Calculated properties

Formula & Space group & Theory & Result & experiment \\
\hline
HgC10N2H8Br2 & #65 & GW (G0W0 from r²SCAN) & calculated direct band gap 4.10 eV; QP weight at the VBM 0.78; Z factor at the conduction band edge 0.79; calculated band gap with SOC 3.70 eV; calculated smallest same-k valence-to-conduction gap with SOC 4.03 eV & - \\
H1 Li1 O7 Sr1 Ta2 & #40 & DFT-HSE06 & calculated direct band gap 3.88 eV; calculated band gap with SOC 3.87 eV; calculated smallest same-k valence-to-conduction gap with SOC 3.87 eV & - \\
S1 Se1 W1 & #164 & DFT-HSE06 & calculated direct band gap 2.11 eV; calculated band gap with SOC 1.33 eV; calculated smallest same-k valence-to-conduction gap with SOC 1.88 eV & S1 Se1 W1 (P3m1): optical gap 1.84 eV (film, 1 layer, photoluminescence band centre); S1 Se1 W1 (alloy, P63/mmc): optical gap 1.77 eV (1 layer, micro-photoluminescence peak) \\
BaBeTiO4 & Cm & DFT-r2SCAN & calculated direct band gap 4.87 eV & - \\
MnC6N2H4Br2 & P21 & r²SCAN+rVV10 & calculated direct band gap 1.62 eV & - \\
Li1 N2 O6 Rb1 & #15 & DFT-HSE06 & calculated direct band gap 5.34 eV; calculated band gap with SOC 5.33 eV & - \\
O2 Si1 & #46 & DFT-HSE06 & calculated direct band gap 7.70 eV; calculated band gap with SOC 7.45 eV & O2 Si1 (P42/mnm): optical gap 8.75 eV (single crystal, 290 K, optical absorption threshold); O2 Si1 (quartz, P3121): band gap 9.0 eV (approximate) \\
B6 Mg4 O13 & #217 & GW (G0W0 from r²SCAN) & calculated direct band gap 8.50 eV; QP weight at the VBM 0.82; Z factor at the conduction band edge 0.87 & - \\
Gd1 Li1 Se2 & #166 & DFT-HSE06 & calculated direct band gap 2.35 eV & - \\
Ca3 O7 Ti2 & #63 & DFT-HSE06 & calculated direct band gap 3.81 eV; calculated band gap with SOC 3.80 eV & Ca3 O7 Ti2 (Cmc21): band gap 3.94 eV (single crystal, 300 K, optical absorption) \\
C2 Mg1 O6 Sn1 & #148 & DFT-HSE06 & calculated direct band gap 5.05 eV; calculated band gap with SOC 4.87 eV; calculated smallest same-k valence-to-conduction gap with SOC 4.99 eV & - \\
As1 La1 O4 & #88 & DFT-HSE06 & calculated direct band gap 6.28 eV; calculated band gap with SOC 6.28 eV & - \\
In6 O12 Ra1 Sr2 & #174 & DFT-HSE06 & calculated direct band gap 3.47 eV; calculated band gap with SOC 3.35 eV; calculated smallest same-k valence-to-conduction gap with SOC 3.43 eV & - \\
FrV2Br6 & C2/m & DFT-HSE06 & calculated direct band gap 1.14 eV & - \\
O6 Ru1 Sr1 V1 & #143 & DFT-HSE06 & calculated direct band gap 2.62 eV & - \\
Cl3 Rb1 Zn1 & #36 & DFT-HSE06 & calculated direct band gap 5.85 eV; calculated band gap with SOC 5.84 eV & - \\
C7H13Cl3HgN2 & #9 & DFT-HSE06 & calculated direct band gap 4.48 eV; calculated band gap with SOC 4.48 eV; calculated smallest same-k valence-to-conduction gap with SOC 4.50 eV & - \\
Cu2 S1 Se1 Te1 Zr1 & #12 & DFT-HSE06 & calculated direct band gap 0.81 eV; calculated band gap with SOC 0.48 eV; calculated smallest same-k valence-to-conduction gap with SOC 0.77 eV & - \\
Sr2ZnMoN4 & Pmmn & DFT-HSE06 & calculated direct band gap 2.45 eV; calculated band gap with SOC 2.42 eV & - \\
O3 Os1 Sr1 & #12 & DFT-HSE06 & calculated direct band gap 2.35 eV & - \\
Ag1 Sc1 Se4 Sn1 & #74 & DFT-HSE06 & calculated direct band gap 0.21 eV; calculated band gap with SOC 0.11 eV; calculated smallest same-k valence-to-conduction gap with SOC 0.11 eV & - \\
Cu3 Ge1 O10 P2 & #11 & DFT-HSE06 & calculated direct band gap 4.23 eV & - \\
Li1 O5 Pa1 V1 & #15 & DFT-HSE06 & calculated direct band gap 2.25 eV; calculated band gap with SOC 2.26 eV & - \\
C15H16O3S & Pc & DFT-HSE06 & calculated direct band gap 4.20 eV; calculated band gap with SOC 4.20 eV & - \\
K2 N1 O3 Rb1 & #108 & DFT-HSE06 & calculated direct band gap 1.22 eV; calculated band gap with SOC 1.16 eV; calculated smallest same-k valence-to-conduction gap with SOC 1.22 eV & - \\
B2 Co1 O16 S4 & #14 & DFT-HSE06 & calculated direct band gap 5.10 eV & - \\
CuCr2(P2O7)2 & P21/c & DFT-HSE06 & calculated direct band gap 3.75 eV & - \\
LiAlSi2O6·H2O & #1 & DFT-HSE06 & calculated direct band gap 6.86 eV; calculated band gap with SOC 6.84 eV & - \\
Rb2LiNbSe4 & Fddd & DFT-HSE06 & calculated direct band gap 2.53 eV; calculated band gap with SOC 2.45 eV & - \\
Br6 Ga2 Hg1 Li2 & #2 & r²SCAN+rVV10 & calculated direct band gap 2.97 eV; calculated band gap with SOC 2.85 eV & - \\
GdWN3 & P21/m & DFT-r2SCAN & calculated direct band gap 2.10 eV; calculated band gap with SOC 2.04 eV & - \\
O4 Ta1 Y1 & #36 & DFT-r2SCAN & calculated direct band gap 4.35 eV; calculated band gap with SOC 4.08 eV & O4 Ta1 Y1 (C2/c): band gap 5.0 eV (transmittance); O4 Ta1 Y1 (P2/c): optical gap 5.1 eV (at an unstated temperature, from absorption and luminescence, on a powder) \\